Calculated properties

In3GaO6 (R3)
functional: r²SCAN0
calculated VBM–CBM gap: 4.12 eV

Si3Ge5 (P-43m)
functional: DFT-LDA
calculated VBM–CBM gap: 0.47 eV

Ta2NbWMo2 (Cmm2), biaxial ε_∥ = +0.5%, (100) plane
functional: r2SCAN meta-GGA
calculated VBM–CBM gap: 0.00 eV

AlBN2 (P-6m2), at 2 GPa
functional: GW (G0W0@PBEsol)
calculated VBM–CBM gap: 3.60 eV

lithium gallium telluride (R3m)
functional: PBE+D3(BJ)
calculated VBM–CBM gap: 0.00 eV
experiment: LiGaTe2 (chalcopyrite, I-42d): band gap = 2.41 eV (single crystal, 298 K)

YInGa4Al2N8 (Cm)
functional: PW91
calculated VBM–CBM gap: 1.67 eV

TaSbO5 (P2/m)
functional: HSE06@PBE
calculated VBM–CBM gap: 2.15 eV

Hf3ZrO8 (I-42m)
functional: HSE03
calculated VBM–CBM gap: 5.78 eV

Pb2SbTaO6 (Fm-3m)
functional: r2SCAN meta-GGA
calculated VBM–CBM gap: 0.24 eV

SiGe5P8 (Pm), under an applied pressure of 2 GPa
functional: AM05
calculated VBM–CBM gap: 0.00 eV

Nb6AsP5 (Imm2), uniaxially strained by +2.4% along [010]
functional: DFT (PBEsol)
calculated VBM–CBM gap: 0.00 eV

zinc-blende silicon carbide, +3% shear, axes [001] and [110]
functional: GFN1-xTB (tight binding)
calculated VBM–CBM gap: 1.83 eV
experiment: unstrained SiC (β (cubic, diamond-type), F-43m): band gap = 2.2 eV

TaSSe (P2/m)
functional: PBE+D3(BJ)
calculated VBM–CBM gap: 0.00 eV
experiment: TaSSe (phase not stated): band gap = 0 eV (a metal, no gap)

zinc-blende aluminum phosphide
functional: HSE06 hybrid DFT
calculated VBM–CBM gap: 2.35 eV
experiment: band gap = 2.45 eV (300 K, indirect absorption edge)

TiSiN2O (Cc), +0.5% uniaxial strain along [001]
functional: HSEsol
calculated VBM–CBM gap: 3.76 eV

KLiNb2O6 (R3m)
functional: SCAN
calculated VBM–CBM gap: 2.46 eV

magnesium titanate (P4mm)
functional: HSE06 hybrid DFT
calculated VBM–CBM gap: 4.73 eV
experiment: MgTiO3 (geikielite, R-3): band gap = 3.7 eV

CuIn2O4 (Fd-3m)
functional: HSEsol
calculated VBM–CBM gap: 0.00 eV

HfTi2N3 (Immm), uniaxially strained by -1.2% along [100]
functional: DFT (PBE)
calculated VBM–CBM gap: 0.00 eV

TiMoSe4 (P-6m2), +0.75% shear strain between [0001] and [11-20]
functional: PBE+D3(BJ)
calculated VBM–CBM gap: 0.00 eV

Pt3Zn3Sn2 (Pmm2), biaxial ε_∥ = +1%, (010) plane
functional: DFT (PBEsol)
calculated VBM–CBM gap: 0.00 eV

beta-HGaO2 (Pmn21), -1% biaxial strain in the (001) plane
functional: optB88-vdW
calculated VBM–CBM gap: 3.56 eV
experiment: HGaO2 (α, Pnma): optical gap = 5.27 eV (direct allowed transition, sol-gel dip-coated film on quartz, UV-VIS absorption)

TaW (Cmmm), under biaxial strain of +2.4% in the (001) plane, other dimensions fixed
functional: LAK
calculated VBM–CBM gap: 0.00 eV

YAlGa2N4 (I-4), uniaxially strained by -1.6% along [001]
functional: HSE06@PBE
calculated VBM–CBM gap: 3.22 eV

InGaS2 (P-6m2)
functional: HSE06@PBE
calculated VBM–CBM gap: 1.76 eV

BaLa3P3S (P-6m2), on the lattice of BaLa3As3S
functional: RPBE
calculated VBM–CBM gap: 0.95 eV

SnGe2Si (Cm), R3m ordering, 75% unlike pairs
functional: DFT (PBE)
calculated VBM–CBM gap: 0.00 eV

Ti3C2 (R3m), under biaxial strain of +3% in the (0001) plane, other dimensions fixed
functional: DFT (PBE)
calculated VBM–CBM gap: 0.00 eV

In4NAs3 (R3m)
functional: DFT (PBE)
calculated VBM–CBM gap: 0.00 eV

SnGe3Si2N8 (Pm), biaxial ε_∥ = +3%, (001) plane
functional: HSE06@PBE
calculated VBM–CBM gap: 3.26 eV

Al4PAsSb2 (Cm), biaxial ε_∥ = +1%, (100) plane
functional: HSE06@PBE
calculated VBM–CBM gap: 1.00 eV

GeCPb6 (Cm)
functional: LAK
calculated VBM–CBM gap: 0.00 eV